Measurements on unstrained MnO2 (P42/mnm) find an ordered moment of 2.34 μB (for Mn). When MnO2 (P4_2/mnm, no. 136) (with the lattice vectors of TcO2) is calculated with DFT (PBEsol), the electronic DOS in a window of about ±0.2 eV centered on the Fermi energy is 0.397 states/eV per atom, the spin polarisation in the vicinity of the Fermi level is 77.91 % and the maximum site-projected spin moment is 2.675 Bohr magnetons.

We ran MACE-MPA-0 (machine-learned potential) on In2Al5AsSb4P2 (Cm, no. 8) (-1% uniaxial strain parallel to [100]) and found that its average volume per atom is 27.3 Å3/atom.

We ran DFT (PBE) on Mn2FeNi3 (Pmmm, no. 47) (-2% uniaxial strain parallel to [100]) and found that its electronic DOS in a window of about ±0.2 eV centered on the Fermi energy is 1.187 states/eV per atom, its spin polarisation in the vicinity of the Fermi level is 33.14 % and its maximum site-projected spin moment is 2.322 Bohr magnetons.

When Pt3PdGeSi3 (Pm, no. 6) is calculated with SevenNet-0 (machine-learned potential) (remark: without LO-TO splitting), the highest-frequency Γ mode without LO–TO splitting is 340 1/cm.

When Li2SnF6 (P-31m, no. 162) (-0.5% uniaxial strain parallel to [11-20]) is calculated with DFT (r2SCAN), the wavenumber of the lowest-lying optical phonon at the Brillouin zone centre (negative if imaginary) is 176.8 1/cm, the mean high-frequency relative permittivity is 2.172 and the long-wavelength index of refraction (isotropic average) is 1.474.

When B2 RhAl (Pm-3m) is calculated with DFT (PBEsol), the electronic DOS in a window of about ±0.2 eV centered on the Fermi energy is 0.266 states/eV per atom, the average band velocity magnitude at EF is 5.735 10⁵ m/s, the G_VRH is 100.3 GPa, the Young's modulus E in the Hill approximation is 260.2 GPa, the elastic tensor component C11 is 315.4 GPa and the elastic tensor component C12 is 162.3 GPa.

Experiment gives BaAs2 (Pc) a volume of 28.99 Å³/atom (diffraction). We ran PET-MAD-S 1.6 (machine-learned potential) on BaAs2 (P6/mmm) and found that its average volume per atom is 28.6 Å3/atom.

We ran DFT (PBEsol) on InAl2F9 (P4/mmm, no. 123) (remark: doubtful) and found that its average volume per atom is 14.0 Å3/atom.

When unstrained BaSnO3 (cubic perovskite, Pm-3m) is measured, the smallest direct gap is 3.1 eV (single crystal, optical transmission). We ran DFT (r2SCAN) on cubic BaSnO3 (Pm-3m, no. 221) (with the lattice vectors of PbSnO3) and found that its theoretical minimum direct band gap is 2.623 eV.

We ran optB88-vdW on SrPd2As2 (P4/nmm) and found that its average volume per atom is 20.8 Å3/atom.

When B2 YCu is calculated with DFT (PBEsol), the average volume per atom is 20.2 Å3/atom.

In experiments on MoIr (Pmma), the volume is 14.64 Å³/atom (diffraction). We ran DFT (PBEsol) on B19 MoIr and found that its average volume per atom is 14.5 Å3/atom.

Experiment gives unstrained GaS (P63/mmc) a smallest direct gap of 2.92 eV (modulated reflectance at room temperature). When 2H-GaS (+2% equibiaxial strain in (0001), other strain components zero) is calculated with PBE+D3(BJ), the theoretical minimum direct band gap is 1.188 eV.

When Ga5As3Sb2 (Cm, no. 8) ((001) biaxial strain, ε = -2.4%) is calculated with DFT (PBEsol), the strain energy is 11.14 meV per atom and the average in-plane stress (tensile positive) is -2.967 GPa.

We ran DFT (PBE) on NaLi2F3 (I4/mmm, no. 139) (+1% uniaxial strain parallel to [001]) and found that its average electron effective mass is 0.73 m0.

When Hf2Se3Te (P-3m1, no. 164) (ordering with P-3m1 symmetry, 25% of pairs unlike) is calculated with PET-MAD-S 1.6 (machine-learned potential) (remark: doubtful: it includes the strain energy of another functional's geometry), the formation energy is -1.39 eV/atom.

When ScPb2NbO6 (Pmm2, no. 25) (+1.6% uniaxial strain parallel to [010]) is calculated with DFT (r2SCAN) (remark: doubtful), the min. Nb–1NN distance is 1.816 angstrom.

When Hf4ZrCN4 (Imm2, no. 44) (-2.4% equibiaxial strain in (001), other strain components zero) is calculated with DFT (PBEsol), the electronic DOS in a window of about ±0.2 eV centered on the Fermi energy is 0.266 states/eV per atom, the strain energy is 30.43 meV per atom and the average in-plane stress (tensile positive) is -18.25 GPa.

We ran AM05 on Zr2W3N5 (I4/mmm, no. 139) (with the lattice vectors of Zr2Nb3N5) and found that its theoretical band gap is 0.00 eV.

We ran HSE06@PBE on SrIn2P2 (P6_3/mmc, no. 194) (+1.5% uniaxial strain parallel to [0001]) and found that its theoretical minimum direct band gap is 1.092 eV.

When NaLiY2S4 (P-1) (P-1 order) is calculated with DFT (LDA) (remark: doubtful: it includes the strain energy of another functional's geometry), the formation energy is -1.97 eV/atom.

When cubic BaRuO3 is calculated with DFT (PBEsol), the spin polarisation in the vicinity of the Fermi level is 3.43 %, the G_VRH is 90.87 GPa, the Young's modulus E in the Hill approximation is 232.0 GPa, the elastic tensor component C11 is 293.8 GPa, the elastic tensor component C12 is 112.5 GPa and the elastic tensor component C44 is 91.03 GPa.

Experiment gives TiO2 (anatase, I41/amd) at ambient pressure a hole mass of 0.8 m_e (298 K). When TiO2-II (Pbcn) (at 6 GPa) is calculated with PW91, the hole effective mass (harmonic mean over directions) is 1.083 m0.

When Rb2Mn8O17 (C2/m, no. 12) is calculated with PBE+U, the average volume per atom is 13.2 Å3/atom.